Simulation summary

Crystal, Symmetry, System, measured, Theory, Remark, Result
vacancy-ordered double perovskite SnCs2Cl6, -, -, "a = 10.372 Å (cubic vacancy-ordered perovskite, powder XRD)", DFT (PBEsol), -, a 10.35 Å; crystallographic density Dx 3.580 g cm⁻³; mean nearest-neighbour distance 2.720 Å; mean interatomic distance between cesium and its 12 nearest neighbouring atoms 3.661 Å
LuLa3O6, Cm, -, -, DFT-LDA, -, calculated band gap Eg 3.78 eV
TiZrS4, P-3m1, "neutral Ti vacancy (V_Ti), 24-atom simulation cell", -, HSE06 hybrid DFT, "doubtful: the moment doesn't fit the electron count, so bands are partly filled on this k-mesh", net spin magnetisation per cell 0.999 μB; maximum local spin moment 0.138 μB
MgZnO2, R3m, "neutral Zn vacancy, 28-atom cell", -, LAK, -, net spin magnetisation per cell 2 μB; maximum local spin moment 0.300 μB
β-AgLi, Pm-3m, "(110) face, 11.1 Å thick layer", -, r2SCAN meta-GGA, -, electron work function 3.43 eV
rhombohedral B4C, -, "Ga-on-C substitution (Ga_C) (2-fold site), 1/12 substitution", -, DFT-LDA, doubtful, net spin magnetisation per cell 0.029 μB; maximum local spin moment 0.006 μB
MoWSe3Te, P3m1, "neutral W vacancy (V_W), 24-atom cell, chemical potentials of the pure elements", -, DFT-LDA, doubtful: it includes the strain energy of another functional's geometry, E_form 3.42 eV
WMoSe4, C2/m, "free-standing 2D crystal, 1 ML", -, PBE+D3(BJ), -, cleavage energy Ecl 0.57 J m⁻²
CrSiTe3, R-3, "sheet, 2 layers", -, rVV10, -, E_vac − E_VBM 5.16 eV
GeSi2C2Sn, Cm, "(010) face, 5.1 Å thick layer", -, vdW-DF-C09, doubtful: it includes the strain energy of another functional's geometry, surface energy 1.70 J m⁻²
AlH3, R-3c, "(11-20) face, 4.4 Å thick layer", -, r2SCAN meta-GGA, doubtful: it includes the strain energy of another functional's geometry, surface energy 0.68 J m⁻²
NaLiCO3, C2/m, -, -, r2SCAN meta-GGA, -, E_form -1.88 eV per atom
BiLa, -, "slab model of the (001) surface, roughly 10 Å in thickness, outermost La sites occupied by Ga", -, HSE06 hybrid DFT, doubtful: this k-mesh is coarse for a metal, electron work function 4.75 eV
Ga5As4Sb, Cm, -, -, PET-MAD-S 1.6 (machine-learned potential), -, bulk modulus B 60 GPa
Bi2O2S, I4/mmm, "(101) face, 10.9 Å thick layer", -, DFT (PBEsol), -, E_vac − E_VBM 4.79 eV
GaInSSe, P-6m2, "neutral Ga vacancy (V_Ga), 32-atom simulation cell", -, PBE+D3(BJ), doubtful, net spin magnetisation per cell 0.330 μB; maximum local spin moment 0.021 μB
Al2BAs3, P3m1, "neutral As-on-Al antisite (site 1 of 2), 24-atom cell, from the pure elements", -, DFT (PBEsol), -, E_form 2.04 eV
TiZrN2, P4/mmm, -, -, DFT (PBE), -, "near-Fermi-level density of states (DOS, window half-width ≈ 0.4 eV) 0.435 states/eV per atom"
NbTiSiGe, Cm, "neutral Ti vacancy (V_Ti), 32-atom cell, chemical potentials of the pure elements", -, r2SCAN meta-GGA, -, E_form 2.18 eV
SiC, C2/m, "(100) face, 14.9 Å thick layer", "bulk SiC (3C, F-43m): smallest direct gap 6.0 eV (298 K)", HSE06 hybrid DFT, -, calculated minimum direct energy gap 1.681 eV
Al6Se5S, Cm, "neutral Al vacancy (site 6 of 6), 36-atom cell, from the pure elements", -, DFT-LDA, doubtful: it includes the strain energy of another functional's geometry, E_form 2.57 eV
Nb8HfN9, I4_1md, widely separated impurity pair, -, r2SCAN meta-GGA, -, pair interaction energy (negative = attractive) 0.045 eV
SnSeTe, P3m1, "(11-20) face, 4.1 Å thick layer", -, r2SCAN meta-GGA, -, "near-Fermi-level density of states (DOS, window half-width ≈ 0.2 eV) 0.625 states/eV per atom"
Sn2SiGeO8, Immm, -, -, HSE06@PBE, -, calculated largest Eg near the Fermi energy 3.396 eV; calculated highest occupied to lowest unoccupied eigenvalue gap 3.396 eV